Computed values

When Ag2CdSiSe3Te (space group Cm) (-1.5% biaxial strain in the (100) plane) is calculated with DD-PBE0, the theoretical VBM–CBM gap is 1.1 eV.
When B3 Ca5 F1 O9 (space group Cm, No. 8) (uniaxial strain ∥ [010]: +1.5%) is calculated with DD-r²SCANH, the theoretical VBM–CBM gap is 8.1 eV.
We ran DD-RSH-CAM on Tl3IBr2 (space group Immm) and found that its theoretical VBM–CBM gap is 3.2 eV.
We ran HSE on Ca3 Pb1 Se6 Sn2 (space group C2/m, No. 12) and found that its theoretical VBM–CBM gap is 0.3 eV.
When BiInS3 (Pnma) is measured, the band gap is 1.3 eV (film, 500 nm, optical absorption). When BiInS3 (space group P21/m) is calculated with r²SCAN0, the theoretical VBM–CBM gap is 2.8 eV.
When Al1 Cu1 S1 Te1 (space group I212121, No. 24) is calculated with PBEsol+D3, the theoretical VBM–CBM gap is 0.9 eV.
We ran r²SCAN0+SOC on NaLaIn2Cl6 (space group R3) (remark: doubtful: the step to a band edge, which was taken from another method's bands, may not hold here) and found that its theoretical VBM–CBM gap is 5.7 eV.
Experiment gives unstrained Al4SiC4 (hexagonal, P63mc) a band gap of 2.4 eV (single crystal, UV-Vis-NIR transmittance). When hexagonal Al4SiC4 (uniaxial strain ∥ [1-100]: +1%) is calculated with rMGGAC, the theoretical VBM–CBM gap is 1.6 eV.
Measurements on ZnSe (F-43m) find a band gap of 2.7 eV (bulk). We ran HSE on zinc selenide (ZnSe) (space group R3m, No. 160) and found that its theoretical VBM–CBM gap is 2.5 eV.
We ran r²SCAN on Na2 Rb2 Se1 Te1 (space group P4mm, No. 99) (using the Cs2Na2SeTe cell parameters) and found that its theoretical VBM–CBM gap is 2.2 eV.
We ran r²SCAN+rVV10 on Mo1 S1 Te1 (space group Cm, No. 8) and found that its theoretical VBM–CBM gap is 0.9 eV.
We ran HISS on Ga4BP5 (space group I-4) and found that its theoretical VBM–CBM gap is 2.4 eV.
When Ca2 O6 Ti1 Zr1 (space group C2/m, No. 12) is calculated with GGA-PBEsol, the theoretical VBM–CBM gap is 2.8 eV.
We ran PBEsol+DMFT on GeCu2O4 (space group C2/c) (-1.2% uniaxial strain along [100]) and found that its theoretical VBM–CBM gap is 3.4 eV.
We ran AM05 on Mg1 O4 Y2 (space group Fd-3m, No. 227) and found that its theoretical VBM–CBM gap is 3.8 eV.
When LiFeF6 (space group R-3) (on the lattice of LiOsF6) is calculated with LAK, the theoretical VBM–CBM gap is 2.2 eV.
We ran HSEsol on Co4 Ni1 (space group Immm, No. 71) and found that its theoretical VBM–CBM gap is 0.0 eV.
When Cs3 P1 S3 (space group R3m, No. 160) is calculated with r²SCAN+D3(BJ), the theoretical VBM–CBM gap is 2.8 eV.
We ran rSCAN on Ti2 V1 Zn1 (space group P4/mmm, No. 123) and found that its theoretical VBM–CBM gap is 0.0 eV.
When Ag1 Ga2 Sb1 Se2 (space group I-4m2, No. 119) (using the AgGa2AsSe2 cell parameters) is calculated with HSE, the theoretical VBM–CBM gap is 0.5 eV.
We ran HSE on Ba1 Bi1 Ca1 H1 (space group P-6m2, No. 187) and found that its theoretical VBM–CBM gap is 1.1 eV.
We ran HSE06+D3(BJ) on O1 S1 Sb2 Se1 (space group C2/m, No. 12) and found that its theoretical VBM–CBM gap is 1.4 eV.
When Ga2 Mg5 Ti1 (space group C222, No. 21) is calculated with GGA-PBEsol, the theoretical VBM–CBM gap is 0.0 eV.
When Ag1 Au5 Cd2 (space group I4/mmm, No. 139) (using the AgAu5In2 cell parameters) is calculated with HISS (remark: doubtful: it relaxed to a cell whose proportions differ from the given one's by over 8%), the theoretical VBM–CBM gap is 0.0 eV.
We ran HSE on fergusonite LuNbO4 (space group C2/c) and found that its theoretical VBM–CBM gap is 5.2 eV.
We ran r²SCANh on AuCu2VSe4 (space group P-42m) (on the lattice of AgCu2VSe4) and found that its theoretical VBM–CBM gap is 1.4 eV.
Measurements on CrSi2 (P6222) at ambient pressure find a band gap of 0.3 eV (approximate value). We ran HSE on C40 CrSi2 (space group P6222) (at 15 GPa) and found that its theoretical VBM–CBM gap is 1.3 eV.
When Mn1 O6 Sr2 Zr1 (space group Fm-3m, No. 225) is calculated with AM05+U+SOC (remark: not the ground state), the theoretical VBM–CBM gap is 1.6 eV.
We ran HSE on Cs4 In4 Po1 Te3 (space group I4mm, No. 107) (remark: doubtful: the gap is so narrow that the bands may be crossed or inverted) and found that its theoretical VBM–CBM gap is 0.1 eV.
We ran HSE on Ga5 In1 Si2 Sr4 (space group Imm2, No. 44) (using the Ba4InGa5Si2 cell parameters) and found that its theoretical VBM–CBM gap is 0.0 eV.
We ran HSEsol on lead metatantalate (PbTa2O6) (space group C2/m, No. 12) and found that its theoretical VBM–CBM gap is 4.2 eV.
We ran HSE on YRuGe3 (space group I4mm) and found that its theoretical VBM–CBM gap is 0.0 eV.